Computed values

ordered InP<sub>0.6</sub>Sb<sub>0.4</sub> [#44], (001) biaxial strain, ε = +4.5% by GAM => computed band gap 0.00 eV
GdY<sub>3</sub>Ti<sub>4</sub>O<sub>12</sub> [#6] by r²SCAN (remark: not the ground state; doubtful: the gap is so narrow that the bands may be crossed or inverted) => computed band gap 0.11 eV
In2Si2O7 [Fd-3m], at 15 GPa by RS-DDH => computed band gap 4.96 eV
TaWIrNi<sub>5</sub> [#38] by vdW-DF-cx => computed band gap 0.00 eV
chalcopyrite MgGeAs<sub>2</sub>, +2.4% biaxial strain in (100), no Poisson relaxation by PBE0-1/3 => computed band gap 2.31 eV
LaAlO [#129], (001) biaxial strain, ε = +2% by r²SCAN => computed band gap 0.00 eV
TaSn<sub>2</sub>Pt<sub>2</sub>Se<sub>10</sub> [#164], +1.6% uniaxial deformation along [1-100], cell otherwise fixed by rVV10 => computed band gap 0.00 eV
CSe2 [P42/mnm], at 0.5 GPa by r2SCANh => computed band gap 2.81 eV
Hf [Im-3m] by r²SCAN => computed band gap 0.00 eV [observed: Hf (P63/mmc): band gap = 0 eV (a metal, no gap)]
K<sub>5</sub>PtAuO<sub>2</sub> [#123] by r²SCAN (remark: doubtful: the gap is so narrow that the bands may be crossed or inverted) => computed band gap 0.11 eV
PNO2H6 [C2/m] by r2SCAN+D3(BJ) => computed band gap 0.00 eV
AlB2-type ZrB<sub>2</sub> [#191] by MS-PBEl => computed band gap 0.00 eV
Ta3V3N10 [Amm2], +1% biaxial strain in the (001) plane, other dimensions held by TM => computed band gap 0.62 eV
C<sub>16</sub>H<sub>11</sub>IO [#1] by HSE06+D3(BJ) => computed band gap 2.91 eV
CsScS2 [P63/mmc], at 1 GPa by HSE => computed band gap 2.65 eV
PbZn<sub>2</sub>STe<sub>2</sub> [#44] by GW (G₀W₀@r2SCAN) => computed band gap 1.47 eV
MnRhPtNi [#47] by PBEsol+DMFT => computed band gap 0.00 eV
Zn2PN3 [Cmc21], -1.2% uniaxial strain along [100] by DD-r2SCANH => computed band gap 4.67 eV [observed: unstrained Zn2PN3 (Cmc21): band gap = 3.8 eV (powder, 295 K, diffuse reflectance)]
IrMn [P4/mmm], +1% biaxial strain in the (001) plane by DFT-LDA => computed band gap 0.00 eV
Ga<sub>2</sub>Al<sub>4</sub>AsP<sub>5</sub> [#156] by r²SCAN => computed band gap 1.73 eV
wurtzstannite Cu<sub>2</sub>HgGeS<sub>4</sub> by HSE => computed band gap 1.30 eV [observed: band gap = 1.6 eV (high-temperature orthorhombic)]
Sr2SiO4 [I4/mmm] by HSE => computed band gap 5.83 eV
C10H6F2N4 [P-1] by HSE06+D3 => computed band gap 2.48 eV
SnHg<sub>5</sub>S<sub>6</sub> [#10] by GGA-PBEsol => computed band gap 0.00 eV